DFT results

sodium tantalum oxide (NaTaO$_{3}$) (space group #62), under 3 GPa | CHGNet 0.3.0 (machine-learned potential) | volume: 13 Å³ per atom [observed: NaTaO3 (Pnma) at ambient pressure: volume 11.74 Å³/atom (diffraction)]
intermetallic CuAuSn (space group #139) | MACE-MPA-0 (machine-learned potential) | volume: 19 Å³ per atom
Hf2Nb3MoN6 (space group Amm2) | r²SCAN | volume: 11 Å³ per atom
gallium tin bismuth arsenide (Ga$_{2}$Sn$_{4}$BiAs) (space group #1) | PET-OMat-S (machine-learned potential) | volume: 33 Å³ per atom
Al$_{6}$N$_{5}$Sb (space group #146) | GGA-PBEsol | volume: 13 Å³ per atom
indium sulfide (InS) (space group #58), ε_[100] = -1.5%, uniaxial | HSE | volume: 25 Å³ per atom [observed: unstrained InS (Pnnm): volume 23.29 Å³/atom (diffraction)]
MgK2SiTeSe3 (space group Cm) | r²SCAN | volume: 29 Å³ per atom
intermetallic Mn$_{2}$Fe$_{3}$Ni$_{3}$ (space group #166) | r²SCAN (remark: doubtful) | volume: 12 Å³ per atom